Computed values

Crystal & Symmetry & Case & Theory & Remark & Result & experiment \\
\hline
AgCuCl$_2$ (silver copper chloride) & R$\bar{3}$m & pressurized to 8 GPa & PBE & - & atomic volume 17.1 Å^3/atom & - \\
fergusonite yttrium tantalate & C2/c & - & HSE06@PBE & - & calculated lowest direct band-gap energy E$_{dir}$ 6.044 eV & band gap 5.0 eV (transmittance) \\
Ag2CuSn & P3m1 & at 5 GPa & r²SCAN+rVV10 & - & electronic DOS in a window of about ±0.2 eV centered on the Fermi energy 0.323 states/eV per atom & - \\
B2 AlRu & Pm-3m & - & PBE & - & calculated energy gap 0.00 eV & band gap 0 eV (metallic, no gap) \\
Zr$_2$NS & R$\bar{3}$m & - & SevenNet-0 (machine-learned potential) & - & formation energy -1.58 eV/atom & - \\
ordered Cd$_{0.25}$Zn$_{0.75}$S$_{0.5}$Te$_{0.5}$ & P$\bar{4}$m2 & +0.8% (001) biaxial strain & HSE06@PBE & - & calculated energy gap 1.60 eV & - \\
ReSeTe & P$\bar{3}$m1 & - & PBE+D3(BJ) & - & compression modulus 43 GPa & - \\
VCoSi (vanadium cobalt silicide) & F$\bar{4}$3m & - & r²SCAN0 & doubtful: the run may have ended in a false, metastable or unconverged electronic or spin state & calculated energy gap 2.43 eV & - \\
MgAg2 & Immm & -1.5% uniaxial strain along [001] & r2SCAN & - & electronic DOS in a window of about ±0.2 eV centered on the Fermi energy 0.283 states/eV per atom; average Fermi velocity 13.03 10⁵ m/s; ΔE vs. the undeformed cell 0.563 meV atom⁻¹; applied uniaxial stress (σ > 0 for tension) -0.820 GPa & - \\
Ge2SbGaTe5 & P3m1 & at 4 GPa & LDA & - & atomic volume 25.6 Å^3/atom & - \\
ScAlN2 & Pmmn & - & PW91 & - & calculated energy gap 0.88 eV & - \\
trigonal Te & P3221 & - & PBE+D3 & - & atomic volume 33.1 Å^3/atom & volume 34.00 Å³/atom (diffraction) \\
ordered W$_{0.375}$Mo$_{0.625}$N & Pmm2 & ordered Pmm2 structure with 44% unlike-atom pairs & AM05 & - & electronic DOS in a window of about ±0.4 eV centered on the Fermi energy 0.381 states/eV per atom & - \\
Co3Bi2P2 & C2/m & - & WC & - & calculated energy gap 0.00 eV & - \\
ordered Sc$_{0.75}$Ga$_{0.25}$N & P4/mmm & at the lattice parameters of Sc$_3$InN$_4$ & PET-OMat-S (machine-learned potential) & - & c$_{44}$ 141.5 GPa; ν$_H$ 0.198; longitudinal sound speed in the polycrystalline material 8.120 km/s; transverse acoustic velocity v$_T$ in polycrystalline form 4.981 km/s; Debye temperature derived from elastic moduli 716.4 K & - \\
SnHfO$_4$ (tin hafnium oxide) & P$\bar{4}$2$_1$m & - & HSE06@PBE & - & calculated energy gap 4.07 eV & - \\
TiNbMo$_2$N$_4$ (titanium niobium molybdenum nitride) & Cm & - & r2SCAN & - & electronic DOS in a window of about ±0.2 eV centered on the Fermi energy 0.421 states/eV per atom & - \\
chalcopyrite beryllium silicon nitride & - & under uniaxial strain of -1.2% in the [001] direction & PBEsol & - & atomic volume 8.3 Å^3/atom & unstrained BeSiN2 (Pna21): volume 8.36 Å³/atom (diffraction) \\
ordered GaTe$_{0.25}$Se$_{0.25}$S$_{0.5}$ & P3m1 & - & HSE06@PBE & - & calculated energy gap 1.06 eV & - \\
Pb$_4$CuSe$_4$S$_4$ & R3m & +1.2% (0001) biaxial strain & PBE & - & strain perpendicular to the (0001) plane -0.962 % & - \\
ZrSi$_2$O$_6$ & C222 & - & PBE & - & calculated energy gap 5.09 eV & - \\
YAgMg intermetallic & P$\bar{6}$2m & - & PBEsol & - & compression modulus 56 GPa & - \\
Rb6ClBr5 & C2/m & +1% biaxial strain in the (100) plane & PBEsol & - & electron band mass 0.32 m0 & - \\
CoNi$_2$Al$_6$ intermetallic & P$\bar{3}$m1 & - & TPSS & doubtful: it includes the strain energy of another functional's geometry & formation energy -0.32 eV/atom & - \\
ordered PtGe$_{0.25}$Si$_{0.75}$ & Pm & - & WC & - & electronic DOS in a window of about ±0.2 eV centered on the Fermi energy 0.240 states/eV per atom & - \\
SrYGaO$_4$ (strontium yttrium gallium oxide) & I4mm & pressurized to 12 GPa & PET-MAD-S 1.6 (machine-learned potential) & - & atomic volume 11.7 Å^3/atom & - \\
Ti$_5$Te$_4$ (titanium telluride) & I4/m & - & PBE+SOC & - & electronic DOS in a window of about ±0.2 eV centered on the Fermi energy 0.783 states/eV per atom & - \\
RbTl$_2$Bi intermetallic & Fm$\bar{3}$m & - & PW91 & - & lowest Γ-point phonon frequency excluding acoustic modes (imaginary reported as negative) 51.01 cm⁻¹ & - \\
InCrO$_3$ (indium chromium oxide) & R3c & - & PET-OMat-S (machine-learned potential) & - & c$_{44}$ 90.04 GPa & - \\
nickel orthotellurate (Ni$_3$TeO$_6$) & R3 & (0001)-plane biaxial strain: -3%, cell clamped out of plane & PBEsol & doubtful: the gap is so narrow that the bands may be inverted & m$_h$* (harmonic average over directions) 2.520 m0 & - \\
γ-dicalcium silicate & - & -2% (100) biaxial strain & PBEsol & - & calculated energy gap 4.26 eV & - \\
MgO & Fm-3m & at 9 GPa & PBE & - & calculated lowest direct band-gap energy E$_{dir}$ 5.335 eV & MgO (Fm-3m) at ambient pressure: band gap 7.77 eV \\